DFT results

Crystal	Symmetry	Case	experiment	Method	Remark	Result
ordered Ga0.25Al0.75P	Pmm2	+0.75% biaxial strain in the (100) plane	-	GW (G0W0 from r2SCAN)	-	calculated band gap 2.44 eV
In7Zn5	Pmm2	-	-	vdW-DF3-opt1	doubtful	density of states within about 0.4 eV of the Fermi level 0.430 states/eV per atom
Ag6 O6 Se1	R-3	-	-	hybrid DFT (HSE06)	-	calculated band gap 0.92 eV
CsCuCoS2	I-4m2	+3% uniaxial strain along [001]	-	DFT (PBEsol)	-	calculated band gap 0.00 eV
chalcopyrite AgGaS2	I-42d	-0.8% biaxial strain in the (110) plane	unstrained AgGaS2 (I-42d): band gap = 2.7 eV (77 K, photoluminescence excitation)	hybrid DFT (HSE06)	-	calculated smallest direct gap 2.303 eV; hole mass (harmonic mean over directions) 0.569 m_e; energy relative to the unstrained cell 1.005 meV/atom; mean in-plane stress, positive in tension -0.862 GPa
MoFeGa	Imm2	spins up-up-down	-	optB86b-vdW	-	density of states within about 0.4 eV of the Fermi level 0.734 states/eV per atom; largest spin moment on one atom 0.000 μB; energy relative to the parallel start 0.000 meV per Fe atom
Al3 Pd7	C2/m	-	-	MEAM (force field)	without LO-TO splitting	highest zone-center phonon frequency 354 cm⁻¹
Cl6 Cr1 Rb1 V1	P-31c	-	-	PET-OMat-S (machine-learned potential)	-	formation energy -1.55 eV per atom
InGeSb	Cm	-	-	DFT (r2SCAN)	-	formation energy 0.14 eV per atom
geikielite (MgTiO3)	R-3	-1.5% uniaxial strain along [0001]	unstrained MgTiO3 (R-3): band gap = 3.7 eV (298 K)	DFT (PBEsol)	-	calculated smallest direct gap 3.659 eV
Co1 Ni4 Pd1	Pmmm	-	-	DFT (PBEsol)	-	lattice constant a 2.530 Å; lattice constant b 3.486 Å; lattice constant c 7.590 Å; density 9.924 g/cm³; mean distance to the nearest neighbour 2.423 Å
2H-copper(I) aluminate	-	+0.5% biaxial strain in the (10-10) plane	unstrained CuAlO2 (P63/mmc): volume = 9.99 Å³/atom (diffraction)	SevenNet-0 (machine-learned potential)	-	volume 10.3 Å³ per atom